Computed values

Formula  Space group  System  Method  Remark  Result  observed
PbHgSSe  No. 156  -  PBEsol  -  hole mass (harmonic mean over directions) 0.516 m_e  -
YHf$_2$Zr  No. 25  +3.6% axial strain in the [001] direction  revPBE  -  density of states within about 0.2 eV of the Fermi level 0.934 states/eV per atom; mean Fermi velocity 2.657 10⁵ m/s; energy relative to the unstrained cell 10.21 meV/atom; uniaxial stress, positive in tension 3.541 GPa  -
ZrTaC$_2$  No. 123  under +2.25% shear between [001] and [110]  PBEsol  -  lowest optical phonon at the zone centre (negative if imaginary) 193.5 cm⁻¹  -
Co$_3$IrSi$_4$  No. 146  -  GFN1-xTB (tight binding)  -  elastic constant C44 66.49 GPa; Poisson's ratio (Hill average) 0.338; longitudinal speed of sound in a polycrystal 5.604 km/s; transverse speed of sound in a polycrystal 2.770 km/s; elastic Debye temperature 400.3 K  -
NiPtAg$_2$Au$_4$  No. 123  -  PBEsol  -  volume 15.9 Å³/atom  -
CdZnS$_2$  No. 187  -  rVV10  -  volume 25.5 Å³/atom  -
RhCuAl$_2$  No. 123  -  MACE-MPA-0 (machine-learned potential)  -  shear modulus (Hill average) 64.84 GPa; Young's modulus (Hill average) 170.2 GPa; elastic constant C11 195.2 GPa; elastic constant C12 126.5 GPa; elastic constant C13 124.1 GPa; elastic constant C33 222.7 GPa  -
monoclinic Ga2S3  Cc  +2.25% shear strain between [100] and [010]  MACE-MPA-0 (machine-learned potential)  -  energy relative to the unstrained cell 0.770 meV/atom; shear stress 0.476 GPa  -
dititanium trioxide  No. 167  -  LDA  -  lowest optical phonon at the zone centre (negative if imaginary) 219.3 cm⁻¹  -
Sc$_2$InAlN$_4$  No. 10  under biaxial strain of -3% in the (010) plane  PBE  -  lattice constant a 5.241 Å; lattice constant b 3.244 Å; lattice constant c 5.354 Å; density 5.571 g/cm³; mean distance to the nearest neighbour 2.129 Å; shortest distance from N to its first shell of neighbours 2.062 Å  -
BaN2  I4/mmm  -  PBE  -  density of states within about 0.2 eV of the Fermi level 0.593 states/eV per atom; mean Fermi velocity 5.127 10⁵ m/s  -
strontium gallium tantalate  No. 87  -  mBJ  -  mean electron effective mass 1.68 m_e  -
Ag$_2$ZnPbS$_4$  No. 121  -  SevenNet-0 (machine-learned potential)  -  bulk modulus 57 GPa  -
HfSSe  -  sheet  HSE06@PBE  -  ionization energy 6.08 eV  -
PaIr$_3$  No. 221  under biaxial strain of -1.2% in the (001) plane  PBEsol  -  volume 16.2 Å³/atom  unstrained PaIr3 (Pm-3m): volume = 16.57 Å³/atom (diffraction)
TaMoS$_2$Te$_2$  No. 156  pressure: 1 GPa  PBE+D3(BJ)  -  volume 20.7 Å³/atom  -
TiTaNb2  Pmmm  -  PET-OMAD-S (machine-learned potential)  without LO-TO splitting  highest zone-center phonon frequency 217 cm-1  -
TaNbN$_2$  No. 25  under +3% shear between [100] and [001]  PBE  -  density of states within about 0.2 eV of the Fermi level 0.065 states/eV per atom; energy relative to the unstrained cell 7.006 meV/atom; shear stress 6.737 GPa  -
KNi$_2$Se$_2$  No. 139  under biaxial strain of +0.8% in the (001) plane  PBEsol  -  lattice constant a 3.907 Å; lattice constant c 12.66 Å; density 5.404 g/cm³; mean distance to the nearest neighbour 2.545 Å; shortest distance from Se to its first shell of neighbours 2.349 Å; longest distance from Se to its first shell of neighbours 2.349 Å  unstrained KNi2Se2 (I4/mmm): a = 3.904, c = 13.443 Å (diffraction)
CoFe$_2$  No. 69  under biaxial strain of -3% in the (001) plane  PBE  -  volume 11.1 Å³/atom  -
LaNiPS  No. 129  -  PBEsol  -  density 5.976 g/cm³; mean distance to the nearest neighbour 2.564 Å; lattice constant a 3.969 Å; lattice constant c 9.195 Å; mean distance from the Ni site to its 4 nearest neighbours 2.272 Å  -
KZn2  Fd-3m  -  PBE+D3(BJ)  -  volume 23.0 Å³/atom  -
In3TeSeS  Cm  at 4.5 GPa  SevenNet-0+D3(BJ) (machine-learned potential)  -  volume 27.0 Å³/atom  -
SnHgS$_2$  No. 187  -  HSE06  -  calculated smallest direct gap 0.766 eV  -
VPtTe$_4$  No. 10  -1.6% axial strain in the [100] direction  PBE+D3(BJ)  -  net magnetic moment 0.28 μB/atom  -
zirconium(IV) molybdate  No. 164  under biaxial strain of -1.5% in the (0001) plane  PET-OMat-S+D3(BJ) (machine-learned potential)  -  volume 16.6 Å³/atom  unstrained ZrMo2O8 (C2/c): volume = 13.00 Å³/atom (diffraction)
Ba$_2$FeTe$_3$  No. 174  -  PET-OMat-S (machine-learned potential)  -  elastic constant C11 36.39 GPa; elastic constant C12 26.24 GPa; elastic constant C13 11.07 GPa; elastic constant C33 20.53 GPa; elastic constant C44 -2.88 GPa  -
cobalt monoboride  No. 62  -  PBEsol  -  formation energy -0.49 eV/atom  -
TaMnRhAl  No. 216  -  PBE  -  density 10.74 g/cm³; mean distance to the nearest neighbour 2.638 Å; lattice constant a 6.093 Å; mean distance from the Rh site to its 8 nearest neighbours 2.638 Å  -
HfZrCl$_8$  No. 3  under biaxial strain of +1% in the (001) plane  PBE+D3(BJ)  -  lattice constant a 6.255 Å; lattice constant b 7.468 Å; lattice constant c 6.309 Å; density 3.297 g/cm³; mean distance to the nearest neighbour 2.388 Å; shortest distance from Zr to its first shell of neighbours 2.324 Å  -
LiInTe2  P3m1  +0.75% biaxial strain in the (0001) plane  PBEsol  -  strain normal to the (0001) plane -0.552 %  -
Co$_2$PdPt  No. 11  with the lattice vectors of Co$_2$PdNi  optB88-vdW  -  net magnetic moment 1.00 μB/atom  -